Calculated properties

Task: estimate the DFT-LDA result for trigonal CHfNTi (P3m1, #156).
Answer: electronic DOS in a window of about ±0.4 eV centered on the Fermi energy 0.378 states/eV per atom

Task: estimate the rigid-ion Morse (force field) result for orthorhombic GeO$_{4}$Si (Pmma, #51) (superlattice, 2/2 stacking).
Answer: mean atomic volume 18.9 Å³/atom

In experiments on TiO2 (P42/mnm), the volume is 10.39 Å³/atom (diffraction).
Task: estimate the DFT (PBEsol) result for rutile (titanium(IV) oxide).
Answer: mean atomic volume 10.4 Å³/atom

Task: estimate the DFT-LDA result for a sheet of WSSe.
Answer: calculated minimum direct band gap 1.855 eV

Task: estimate the MACE-MPA-0 (machine-learned potential) result for Pt2NiPdSi2 (P-4m2) (1 + 1 superlattice).
Answer: G$_{Hill}$ 50.42 GPa, VRH-averaged elastic modulus E 137.7 GPa, ν$_{H}$ 0.365, longitudinal wave velocity of the polycrystalline aggregate 4.579 km s⁻¹, transverse acoustic velocity v$_{T}$ in polycrystalline form 2.108 km s⁻¹ and Θ$_{D}$ (elastic) 287.3 K

Q: What does r2SCAN meta-GGA give for monoclinic CdPb$_{3}$Se$_{2}$Te$_{2}$ (Cm, #8) (superlattice, 1/1 stacking)?
A: The hole eff. mass (directional harmonic avg.) is 0.192 mₑ.

Q: What does DFT (PBEsol) give for hexagonal EuTl$_{2}$ (P6$_{3}$/mmc, #194)?
A: The formation energy is -0.39 eV per atom.

Task: estimate the DFT-LDA result for orthorhombic Au$_{3}$Ir$_{4}$Pd$_{3}$ (Pmmn, #59) (superlattice, 2/2 stacking).
Answer: calculated energy band gap 0.00 eV

As measured, AlAs (F-43m) has a volume of 22.67 Å³/atom (diffraction).
Task: estimate the GFN1-xTB (tight binding) result for zinc-blende AlAs (F-43m).
Answer: mean atomic volume 21.7 Å³/atom

Experiment gives ZrPtGe (Pnma) a volume of 16.91 Å³/atom (295 K, diffraction).
Q: What does PET-OMat-S (machine-learned potential) give for ZrPtGe (F-43m)?
A: The mean atomic volume is 19.9 Å³/atom.

Task: estimate the DFT (PBE) result for CdZnSeTe (R3m).
Answer: formation energy -0.55 eV per atom

Q: What does PBE+D3(BJ) give for a freestanding sheet of In$_{2}$SSe (2L, θ = 180°, Se atop S)?
A: The a-axis length is 3.933 Å, the mean nearest-neighbour distance is 2.593 Å, the z$_{max}$ − z$_{min}$ of the atomic positions is 14.22 Å and the spacing d between monolayer centers in the bilayer is 8.932 Å.

Task: estimate the r2SCAN meta-GGA result for trigonal CsKP$_{2}$Sn$_{2}$ (P3m1, #156) (superlattice, 2/2 stacking).
Answer: ρ$_{calc}$ 4.117 g cm⁻³, mean nearest-neighbour distance 2.883 Å, a-axis length 4.050 Å, c lattice constant 26.76 Å, average bond length from K to its 3 closest atoms 3.223 Å and average bond length from Cs to its 3 closest atoms 3.473 Å

Task: estimate the PET-OMAD-S+D3(BJ) (machine-learned potential) result for tetragonal S$_{2}$SeTeZn$_{4}$ (P$\bar{4}$m2, #115) (superlattice, 1/1 stacking).
Answer: G$_{Hill}$ 29.08 GPa, VRH-averaged elastic modulus E 76.64 GPa, elastic stiffness c11 121.1 GPa, elastic stiffness c12 33.29 GPa, elastic stiffness c13 57.48 GPa and elastic stiffness c33 91.58 GPa

Experimentally, La (Fm-3m) has a density of 6.18 g/cm³ (fcc) and a = 5.307 Å (cF4).
Task: estimate the DFT (PBEsol) result for fcc lanthanum metal (Fm$\bar{3}$m, #225).
Answer: ρ$_{calc}$ 6.761 g cm⁻³, mean nearest-neighbour distance 3.640 Å, a-axis length 5.148 Å and average bond length from La to its 12 closest atoms 3.640 Å

Task: estimate the SCAN result for trigonal Br$_{6}$MgSn$_{2}$ (P$\bar{3}$1m, #162) (remark: doubtful: it includes the strain energy of another functional's geometry).
Answer: formation energy -1.13 eV per atom

Q: What does r2SCAN meta-GGA give for tetragonal MgO$_{4}$Sc$_{2}$ (I4/mmm, #139)?
A: The mean atomic volume is 10.8 Å³/atom.

Q: What does MS2 give for V4C2AsP (P-6m2) (1 + 1 superlattice) (remark: doubtful: it includes the strain energy of another functional's geometry)?
A: The formation energy is -0.62 eV per atom.

Task: estimate the PET-OMat-S (machine-learned potential) result for monoclinic AlAs$_{3}$GaIn (Pc, #7) (superlattice, 2/2 stacking).
Answer: G$_{Hill}$ 33.39 GPa and VRH-averaged elastic modulus E 83.81 GPa

Q: What does PET-MAD-S 1.6+D3(BJ) (machine-learned potential) give for a freestanding sheet of MoSeTe (2L, θ = 180°, Se atop Te)?
A: The adhesion energy between the two layers is 0.297 J/m².

Task: estimate the PET-OMat-S (machine-learned potential) result for hexagonal Co$_{3}$GeSi (P$\bar{6}$m2, #187) (superlattice, 1/1 stacking).
Answer: mean atomic volume 12.5 Å³/atom

Task: estimate the SevenNet-0 (machine-learned potential) result for MgCdZn2O4 (P3m1) (1 + 1 superlattice).
Answer: bulk modulus 114 GPa

Q: What does PBE+D3(BJ) give for a freestanding sheet of antimony(III) selenide (Sb$_{2}$Se$_{3}$) (bilayer, parallel stacking, Se over Sb)?
A: The electron affinity (EA) is 4.85 eV.

Task: estimate the PET-OMat-S (machine-learned potential) result for trigonal C$_{3}$NbTaTi (P3m1, #156).
Answer: mean atomic volume 11.0 Å³/atom

Q: What does LDA (VWN) give for tetragonal CoCu (P4/mmm, #123) (superlattice, 3/3 stacking)?
A: The electronic DOS in a window of about ±0.4 eV centered on the Fermi energy is 0.927 states/eV per atom, the spin polarization ratio near the Fermi energy is -57.89 % and the maximum spin magnetic moment on a single atom is 1.619 μ_B.

Q: What does HSE06@PBE give for a freestanding sheet of GaInTe$_{2}$ (2L, θ = 180°, Te-over-hollow registry) (remark: doubtful)?
A: The electron affinity (EA) is 3.93 eV.

Task: estimate the HSE06+D3(BJ) result for a sheet of Bi2SSe2 (two layers, parallel, Se over Bi).
Answer: calculated minimum direct band gap 1.107 eV

Task: estimate the SevenNet-0 (machine-learned potential) result for orthorhombic CoGeNiSi (Pmm2, #25).
Answer: mean atomic volume 12.3 Å³/atom

Q: What does DFT-LDA give for MoWRu4Co2 (P-6m2) (2 + 2 superlattice)?
A: The magnetic moment per atom is 0.26 Bohr magnetons per atom.

Q: What does PET-MAD-S 1.6+D3(BJ) (machine-learned potential) give for a freestanding sheet of BrHf$_{2}$IN$_{2}$ (2L, θ = 180°, I atop Hf)?
A: The adhesion energy between the two layers is 0.330 J/m².

Q: What does DFT (PBE) give for orthorhombic GeSi (Pmma, #51) (superlattice, 4/4 stacking)?
A: The ρ$_{calc}$ is 3.783 g cm⁻³, the mean nearest-neighbour distance is 2.420 Å, the a-axis length is 3.972 Å, the lattice parameter b is 3.967 Å, the c lattice constant is 11.22 Å and the average bond length from Si to its 4 closest atoms is 2.403 Å.

Q: What does PET-MAD-S 1.6 (machine-learned potential) give for hexagonal AgSnY (P6$_{3}$mc, #186)?
A: The mean atomic volume is 23.7 Å³/atom.